Calculated properties

* rhombohedral Na₂TiMoO₆ (R3, #146): DFT-HSE06 calculated direct gap Eg,dir 3.262 eV
* In2O3 (C2/m): HSE06@PBE calculated direct gap Eg,dir 2.224 eV [observed: In2O3 (bixbyite, Ia-3): band gap 2.9 eV (direct)]
* Al2PAs (R3m), +2% biaxial strain in the (0001) plane, other dimensions held: HSE06@PBE calculated direct gap Eg,dir 2.716 eV
* tetragonal PbBi₂ZrO₆ (I4̄2m, #121): AM05 calculated direct gap Eg,dir 0.378 eV
* GaB3N3P (Pmm2): HSE06@PBE calculated direct gap Eg,dir 2.643 eV
* cubic Cs₂NaBiI₆ (Fm3̄m, #225), +1.5% biaxial strain parallel to (111): DFT-PBE calculated direct gap Eg,dir 2.322 eV
* molybdenum ditelluride, free-standing 2D crystal, uniaxial strain of +4.5% in the sheet plane, transverse to the shortest primitive vector, no Poisson relaxation: HSE06@PBE calculated direct gap Eg,dir 1.455 eV
* layered Li₂MnO₃, at 3 GPa: DFT (LDA) calculated direct gap Eg,dir 1.494 eV [observed: Li2MnO3 (C2/m) at ambient pressure: optical gap 2.03 eV (roughly, at an unstated temperature, from the optical absorption edge)]
* monoclinic ZrPtS₄ (P2/m, #10), under uniaxial strain of -4.5% in the [010] direction: DFT (LDA) calculated direct gap Eg,dir 0.558 eV
* trigonal GaAlN₂ (P3m1, #156), +1% biaxial strain parallel to (0001): HSE06@PBE calculated direct gap Eg,dir 4.028 eV
* YSc3InN5 (I4mm): DFT-PBEsol (remark: doubtful: the gap is so narrow that the bands may be crossed or inverted) calculated direct gap Eg,dir 0.098 eV
* monoclinic SiGe (Cm, #8), under uniaxial strain of -2.4% in the [010] direction: GFN1-xTB (tight binding) (remark: doubtful: the gap is so narrow that the bands may be crossed or inverted) calculated direct gap Eg,dir 0.187 eV
* rhombohedral Sc₃Al₂N₅ (R3̄m, #166), -1.5% biaxial strain parallel to (0001): DFT-r2SCAN calculated direct gap Eg,dir 1.579 eV
* Cu2O (Pn-3m), +1.2% biaxial strain in the (111) plane: optB88-vdW calculated direct gap Eg,dir 0.489 eV [observed: unstrained Cu2O (Pn-3m): band gap 2.1 eV (direct)]
* orthorhombic Sr₂CaF₆ (Immm, #71), +1.2% biaxial strain parallel to (001): PBE+D3 calculated direct gap Eg,dir 6.992 eV
* B-niobium pentoxide (C2/c, #15): DFT-PBEsol calculated direct gap Eg,dir 2.720 eV [observed: Nb2O5 (orthorhombic, Pbam): band gap 3.5 eV]
* Al2CS (P3m1), -2.4% biaxial strain in the (11-20) plane, other dimensions held: DFT-PBEsol calculated direct gap Eg,dir 2.334 eV
* monoclinic Ba₂BiTaO₆, -1% biaxial strain parallel to (100): HSE06@PBE (remark: doubtful: the step to a band edge, which was taken from another method's bands, may not hold here) calculated direct gap Eg,dir 3.610 eV [observed: Ba2BiTaO6 (R-3): band gap 3.2 eV (film, 40 nm, optical absorption)]
* CuInC2O6 (R-3), at 4.5 GPa: DFT-r2SCAN calculated direct gap Eg,dir 0.720 eV
* tetragonal Ca₂ZnN₂ (I4/mmm, #139): DFT-PBEsol calculated direct gap Eg,dir 1.009 eV [observed: smallest direct gap 1.9 eV (crystalline Ca2ZnN2, powder)]
* orthorhombic potassium niobate: PW91 calculated direct gap Eg,dir 3.012 eV
* monoclinic WMo₃S₅Se₃ (Cm, #8): PBE+D3(BJ) calculated direct gap Eg,dir 1.385 eV
* Ga2SeS (R3m): PBE+D3(BJ) calculated direct gap Eg,dir 1.135 eV
* Cd3ZnS2Se2 (Pm): HSE06@PBE calculated direct gap Eg,dir 1.450 eV